Simulation summary

r²SCAN run on Ba2Y2LiAg3 (I4mm) finished: lattice parameter a = 5.418 Å, lattice parameter c = 15.79 Å, ρ = 5.612 g/cc, avg. NN distance rNN = 3.189 Å, shortest center-to-vertex distance in the Ag coordination polyhedron = 3.045 Å, longest Ag bond length in the first coordination shell = 3.834 Å
r²SCAN run on InAl2NSb2 (Cm) finished: lattice parameter a = 13.92 Å, b-axis lattice constant = 3.138 Å, lattice parameter c = 6.640 Å, ρ = 5.072 g/cc, avg. NN distance rNN = 2.323 Å, β (conventional cell) = 105.8 degrees
r²SCAN run on Mg2Y (I4/mmm) finished: lattice parameter a = 3.443 Å, lattice parameter c = 13.13 Å, ρ = 2.934 g/cc, avg. NN distance rNN = 3.189 Å
r²SCAN+D3(BJ) run on beryllium sulphide (BeS) (P-3m1) finished: lattice parameter a = 3.458 Å, lattice parameter c = 6.018 Å, ρ = 2.188 g/cc, avg. NN distance rNN = 2.081 Å; vs lab value: BeS (cubic, F-43m): density = 2.37 g/cm³ (theoretical density)
r²SCAN run on Ta3Mo2Rh (P4/mmm) finished: lattice parameter a = 3.216 Å, lattice parameter c = 9.530 Å, ρ = 14.11 g/cc, avg. NN distance rNN = 2.753 Å
r²SCAN run on IrSb3 (Im-3), -0.8% biaxial strain in the (111) plane finished: lattice parameter a = 9.295 Å, ρ = 9.222 g/cc, avg. NN distance rNN = 2.625 Å, shortest center-to-vertex distance in the Ir coordination polyhedron = 2.624 Å, longest Ir bond length in the first coordination shell = 2.635 Å, strain along the (111) plane normal = 0.579 %; vs lab value: unstrained IrSb3 (skutterudite, Im-3): a = 9.253 Å (298 K), density = 9.35 g/cm³ (298 K, X-ray density)
r²SCAN+D3(BJ) run on NbSe2Cl2 (C2/m) finished: lattice parameter a = 6.353 Å, b-axis lattice constant = 11.40 Å, lattice parameter c = 6.945 Å, ρ = 4.576 g/cc, avg. NN distance rNN = 2.471 Å, β (conventional cell) = 111.8 degrees
r²SCAN run on ferroelectric orthorhombic zirconium oxide, (010) in-plane biaxial strain of -0.5% finished: lattice parameter a = 5.261 Å, b-axis lattice constant = 5.090 Å, lattice parameter c = 5.072 Å, ρ = 6.026 g/cc, avg. NN distance rNN = 2.069 Å, shortest center-to-vertex distance in the O coordination polyhedron = 2.039 Å; vs lab value: ZrO2 (Pca21): a = 5.26, b = 5.068, c = 5.077 Å (diffraction, on the paper's own axes); unstrained ZrO2 (monoclinic, P21/c): density = 5.7 g/cm³ (given as specific gravity)
r²SCAN run on Al2PSb (R3m), at a pressure of 3 GPa finished: lattice parameter a = 4.056 Å, lattice parameter c = 20.02 Å, ρ = 3.610 g/cc, avg. NN distance rNN = 2.421 Å, shortest center-to-vertex distance in the Sb coordination polyhedron = 2.563 Å, longest Sb bond length in the first coordination shell = 2.626 Å
r²SCAN run on Nb6C2ON3 (Cm) finished: lattice parameter a = 10.56 Å, b-axis lattice constant = 5.858 Å, lattice parameter c = 5.206 Å, ρ = 7.556 g/cc, avg. NN distance rNN = 2.088 Å, β (conventional cell) = 119.2 degrees
r²SCAN run on BaSrPBr (R3m) finished: lattice parameter a = 4.578 Å, lattice parameter c = 22.96 Å, ρ = 4.015 g/cc, avg. NN distance rNN = 3.154 Å, mean P–neighbor distance (6 nearest neighbors) = 3.096 Å
HSE run on Mg3Hg2Se5 (I-4m2) finished: lattice parameter a = 4.286 Å, lattice parameter c = 30.03 Å, ρ = 5.231 g/cc, avg. NN distance rNN = 2.607 Å